When cubic double perovskite ReCrSr2O6 (+1% biaxial strain in the (001) plane, other dimensions held) is calculated with PBE (remark: doubtful), the density of states N(E) averaged over approximately EF ± 0.2 eV is 0.262 states/eV per atom, the spin polarization P close to the Fermi level is -99.98 %, the maximum atom-resolved spin moment is 2.362 μ_B, the strain energy per atom is 2.618 meV per atom and the avg. in-plane stress (+ = tension) is 3.783 GPa.
When SnGe3Te4 [C2/m] is calculated with PET-MAD-S 1.6 (machine-learned potential), the K0 is 42 GPa. As measured, SnGe3Te4 (alloy, R3m) has a bulk modulus of 34 GPa (resonant ultrasound spectroscopy at room temperature).
When Zn4As2S [P4/mmm] is calculated with LDA, the density of states N(E) averaged over approximately EF ± 0.2 eV is 0.327 states/eV per atom.
When TiAl2SrO6 [R32] (at 6 GPa) is calculated with WC+SOC, the calculated energy band gap is 1.90 eV.